Simulation summary

DFT-LDA run on ReCs3O4 (I-42m, no. 121) (remark: doubtful: it includes the strain energy of another functional's geometry) finished: E_form = -1.90 eV per atom
SevenNet-0 (machine-learned potential) run on MoZrMg2N4 (P2/m, no. 10) finished: Hill shear modulus = 85.06 GPa, VRH-averaged elastic modulus E = 222.2 GPa, ν (Hill average) = 0.306, longitudinal wave velocity of the polycrystalline aggregate = 7.368 km s⁻¹, polycrystalline shear wave velocity = 3.894 km s⁻¹, Debye temperature (elastic) = 586.4 K
HSE06 hybrid DFT run on ordered Cd0.375Hg0.625S0.875Se0.125 (P3m1, no. 156) finished: calculated smallest valence-to-conduction band gap at the same k-point = 0.362 eV
r2SCAN meta-GGA run on Pb3Cd2O8 (C2/m, no. 12) finished: calculated smallest valence-to-conduction band gap at the same k-point = 0.499 eV
HSE06 hybrid DFT run on LiCN (Pmmn, no. 59) finished: calculated band gap = 5.83 eV
DFT (PBEsol) run on AlGaIn5P7 (R3m, no. 160), +2.4% biaxial (0001) strain at constant perpendicular cell length finished: calculated band gap = 0.45 eV
SG4 run on ZnTe (P6422, no. 181), (10-10) plane strained biaxially by -2% finished: V/N = 24.4 Å3/atom [experiment: unstrained ZnTe (F-43m): volume 28.22 Å³/atom (diffraction)]
r2SCAN meta-GGA run on Sr3Ag2Zn2As4 (P-3m1) finished: calculated band gap = 0.00 eV
HSE06+D3 run on β-O (R-3m), +1% biaxial strain in the (0001) plane (remark: doubtful: two programs disagree under rVV10) finished: V/N = 19.4 Å3/atom
r²SCAN+D3(BJ) run on ordered Ga0.5Al0.5Se (P-6m2, no. 187), using the GaAlTe2 cell parameters finished: Hill shear modulus = 8.69 GPa, VRH-averaged elastic modulus E = 17.88 GPa, C11 = 48.91 GPa, C12 = 8.08 GPa, C13 = -3.73 GPa
SevenNet-l3i5 (machine-learned potential) run on Pd4SiGe3 (Pmm2) finished: lowest zone-center optical phonon frequency (negative if imaginary) = -57.09 cm⁻¹
r2SCAN meta-GGA run on AlMn (Pm-3m, no. 221) finished: magnetic moment = 1.60 μ_B/atom
HSE06 hybrid DFT run on Eu2ZnH6 (P-3m1) finished: magnetic moment = 1.56 μ_B/atom
DFT (PBEsol) run on BiPd9Fe2 (I4/mmm, no. 139), ordered, space group I4/mmm, 67% unlike pairs (remark: not the ground state) finished: E_form = -0.11 eV per atom
WC run on CuCrZr (P4/nmm, no. 129) (remark: not the ground state; doubtful) finished: near-Fermi-level density of states (DOS, window half-width ≈ 0.2 eV) = 1.185 states/eV per atom
rMS-RPBEl run on PtRe3 (Pm-3m, no. 221) finished: V/N = 14.5 Å3/atom